{"compound": "rhombohedral Li4Ta3NbO12", "space_group": "R3, No. 146", "method": "DFT-r2SCAN", "net magnetic moment [μB/atom]": 0.00}
{"compound": "orthorhombic CoAlGe", "space_group": "Pnma, No. 62", "method": "DFT-r2SCAN", "volume [Å³/atom]": 14.2}
{"compound": "tetragonal Sn3GeS8", "space_group": "P-4, No. 81", "method": "G0W0@r²SCAN", "computed band gap by G0W0 [eV]": 3.36}
{"compound": "monoclinic Ir8Ge7B", "space_group": "Pm, No. 6", "system": "(012) slab", "method": "PET-MAD, on structures that it relaxed and DFT didn't", "remark": "on the Ge3B side of (012), O next to B, H to Ir", "barrier to splitting adsorbed H2O by a learned potential, which relaxed the structures [eV]": 0.11, "transition-state energy for splitting H2O by a learned potential, which relaxed the structures [eV]": -0.34, "energy of H2O's fragments side by side by a learned potential, which relaxed the structures [eV]": -1.63}
{"compound": "K4NaCuO3", "space_group": "Immm", "method": "r²SCAN+rVV10", "shear modulus [GPa]": 14, "Young's modulus [GPa]": 38}
{"compound": "monoclinic LiY2AgTe4", "space_group": "P2/m, No. 10", "method": "DFT-HSE06", "computed least direct gap [eV]": 1.26}
{"compound": "monoclinic Y5TaWO12", "space_group": "C2, No. 5", "method": "DFT-HSE06", "net magnetic moment [μB/atom]": 0.00}
{"compound": "rhombohedral DyOCl", "space_group": "R-3m, No. 166", "method": "DFT-r2SCAN", "formation energy [eV/atom]": -3.48, "lab value": "DyOCl (P4/nmm): formation enthalpy -986.2 kJ/mol (powder, average of published experimental values)"}
{"compound": "tetragonal HfAu2", "space_group": "I4/mmm, No. 139", "system": "(110) slab", "method": "DFT-r2SCAN", "surface energy [J/m2]": 1.20}
{"compound": "LaNb3O9", "space_group": "C2/m", "system": "(201) surface", "method": "DFT-PBEsol", "surface energy [J/m2]": 0.60}
{"compound": "Li2MgBr4", "space_group": "Fmmm", "method": "DD-r²SCANH with spin-orbit coupling", "computed band gap [eV]": 6.81}
{"compound": "orthorhombic Li3Ti3Ta5Co8Si8", "space_group": "Amm2, No. 38", "system": "(011) slab, spin-restricted", "method": "DFT-r2SCAN", "remark": "may be polar", "surface energy [J/m2]": 2.55}
{"compound": "triclinic Ca15Zn4BeO20", "space_group": "P1, No. 1", "method": "r²SCANh", "formation energy [eV/atom]": -2.80}
{"compound": "tetragonal VO(AsO4)·3H2O", "space_group": "P-4, No. 81", "method": "r²SCAN+rVV10", "density [g/cm³]": 2.50, "energy above competing phases [meV/atom]": 25, "cohesive energy [eV/atom]": 4.21}
{"compound": "triclinic Na14Cd3Sb4O20", "space_group": "P1, No. 1", "system": "(100) slab", "method": "DFT-r2SCAN", "surface energy [J/m2]": 0.69}
{"compound": "monoclinic Be2SnSiAs4", "space_group": "Pc, No. 7", "method": "r²SCAN+rVV10", "computed band gap [eV]": 0.66}